Simulation summary

Calculations on 4H-SiC (starting from the P63mc structure) with PET-MAD-S 1.6 (machine-learned potential) yield an energy relative to the Cm structure of -292.6 meV/atom.
Calculations on ordered InAs0.5Sb0.5 (#115) with PBE+D4 yield an energy of formation of -0.10 eV/atom.
With PET-MAD-S 1.6 (machine-learned potential), we obtain for zinc-blende ZnSe (#216) (biaxial ε∥ = +2.4%, (001) plane) a volume of 23.2 Å³/atom. Experiment gives unstrained ZnSe (F-43m) a volume of 22.55 Å³/atom (diffraction).
Calculations on Sr2TaPbO6 (#123) (pressurized to 5 GPa) with DFT (LDA) yield a volume of 14.2 Å³/atom.
With PET-MAD-S 1.6 (machine-learned potential), we obtain for TaNb5N6 (C2/m) (-2% biaxial strain in the (001) plane) a volume of 10.5 Å³/atom.
Calculations on TiTaC2 (#10) with PBE+rVV10L yield a calculated band gap of 0.00 eV.
Calculations on HfTi2NbN4 (#25) with DFT-PBE yield an energy of formation of -1.56 eV/atom.
With DFT-PBEsol, we obtain for KCaCO3F (#187) (biaxial ε∥ = -2.4%, (0001) plane) a strain normal to the (0001) plane of 1.233 %.